DFT results

monoclinic GaAl2B3N6 (Cm), +0.75% uniaxial strain along [010] by vdW-DF-C09 → calculated VBM–CBM gap 1.51 eV
tetragonal Pb2ZrSnO6 (P4mm) by PBE → CBM effective mass 0.36 m₀
half-Heusler yttrium palladium bismuthide by PET-MAD-S 1.6 (machine-learned potential) (remark: without LO-TO splitting) → highest Γ-point phonon frequency 157 1/cm
rhombohedral Pb3Mg2S4Se (R3m) by MACE-MPA-0 (machine-learned potential) → K0 55 GPa
monoclinic Pd3Co2NiSi3 (Pm), on the lattice of Pd3Pt2NiSi3 by LDA → net spin moment 0.14 μ_B/atom
Pb5Zr3Ti2O15 (R3m), -1.2% biaxial strain in the (0001) plane by PBE → calculated VBM–CBM gap 2.72 eV
rhombohedral ZnSe (zinc(II) selenide) (R3m), +1% biaxial strain in the (0001) plane by MACE-MPA-0 (machine-learned potential) → volume 24.1 Å^3/atom; vs lab value: unstrained ZnSe (F-43m): volume 22.55 Å³/atom (diffraction)
trigonal SrNbAsS6 (P312) by SevenNet-0 (machine-learned potential) (remark: without LO-TO splitting) → highest Γ-point phonon frequency 340 1/cm
orthorhombic CrAl2N3 (Pmmn), on the lattice of TiAl2N3 by PBE → calculated VBM–CBM gap 0.00 eV
cubic CdZnGa4O8 (F-43m) by revPBE+D3(BJ) → calculated VBM–CBM gap 2.16 eV
trigonal Sr2ZrHfS6 (P-3m1) by PBE → density ρ 4.231 g/cm^3, mean nearest-neighbour distance 2.674 Å, lattice parameter a 6.796 Å, c 6.254 Å, ⟨dNN⟩ (Hf site, 6-fold coordination) 2.534 Å
ScInAl2O6 (R3), -2% biaxial strain in the (0001) plane by PBEsol → lattice parameter a 5.008 Å, c 13.46 Å, density ρ 5.276 g/cm^3, mean nearest-neighbour distance 1.904 Å, shortest bond length from O to its first coordination sphere 1.864 Å, maximum distance from O to its first-shell neighbors 2.265 Å
orthorhombic Ni2GeSi (Pmc21) by SevenNet-0 (machine-learned potential) (remark: without LO-TO splitting) → highest Γ-point phonon frequency 336 1/cm
hexagonal HfSe2 (hafnium diselenide) (P63/mmc) by PET-MAD-S 1.6 (machine-learned potential) (remark: doubtful: it includes the strain energy of another functional's geometry) → formation energy -1.32 eV per atom
orthorhombic TaWRu2 (Pmmm) by MACE-MPA-0 (machine-learned potential) → K0 242 GPa
NbReGe2Si2 (Cm), -1% biaxial strain in the (001) plane by MACE-MPA-0 (machine-learned potential) → volume 14.3 Å^3/atom
tetragonal Pd3As (I-4), +2% biaxial strain in the (001) plane, other dimensions held by PBEsol → density of states N(E) averaged over approximately EF ± 0.4 eV 0.447 states/eV per atom, strain energy 12.84 meV/atom, ⟨σ∥⟩ (tension positive) 6.551 GPa
CaZnO2 (P-6m2) by PBEsol (remark: without LO-TO splitting) → highest Γ-point phonon frequency 526 1/cm
monoclinic HfZr3S2Se6 (Pm), +3% uniaxial strain along [010] by PBE+D3(BJ) → strain energy 7.087 meV/atom, σ_uniaxial (tensile > 0) 3.151 GPa
monoclinic HfWO4 (P21) by r2SCAN → lattice parameter a 5.032 Å, b-axis lattice constant 4.991 Å, c 5.318 Å, density ρ 10.84 g/cm^3, mean nearest-neighbour distance 2.057 Å, β angle of the conventional unit cell 102.2 degrees
AlN (aluminum nitride), -2.4% uniaxial strain along [11-20] by PBEsol → CBM effective mass 0.30 m₀
PbSe (lead(II) selenide), two-dimensional structure, -1.2% biaxial strain in its plane by PBEsol → calculated direct band gap 1.059 eV
YAlSe3 (R-3c) by PBE (remark: doubtful: it includes the strain energy of another functional's geometry) → formation energy -1.16 eV per atom
monoclinic Mo3ReS5Se3 (Cm), +1.2% biaxial strain in the (100) plane by PBE+D3(BJ) → density of states N(E) averaged over approximately EF ± 0.4 eV 0.258 states/eV per atom, strain energy 3.290 meV/atom, ⟨σ∥⟩ (tension positive) 2.437 GPa
rutile TiO2 (P42/mnm) by PBEsol → calculated direct band gap 1.805 eV; vs lab value: smallest direct gap 3.2 eV (rutile)
trigonal Mn2PCl (P3m1), spins ferromagnetic by PBEsol → density of states N(E) averaged over approximately EF ± 0.2 eV 0.696 states/eV per atom, average Fermi velocity 1.463 10⁵ m/s, spin polarization near EF -73.09 %, maximum local spin moment 3.682 μ_B
monoclinic AuIn4 (C2/m) by PBEsol → shortest bond length from Au to its first coordination sphere 2.802 Å, maximum distance from Au to its first-shell neighbors 2.805 Å
triclinic Ca2MgH4Sb2O10 (P-1) by PBEsol (remark: doubtful) → directionally averaged hole effective mass (harmonic mean) 4.088 m₀
orthorhombic TiNbSi2 (Pmmm), +1.5% uniaxial strain along [010] by PBE → volume 15.4 Å^3/atom
triclinic Pb2B2O5 (P-1) by PBE → volume 15.0 Å^3/atom
cubic LiCaPb2 (F-43m), on the lattice of LiCaIn2 by PBE → density of states N(E) averaged over approximately EF ± 0.2 eV 0.386 states/eV per atom, average Fermi velocity 6.074 10⁵ m/s
Sb2SeTe2, two-dimensional structure, +1.6% biaxial strain in its plane by HSE06@PBE → calculated direct band gap 1.160 eV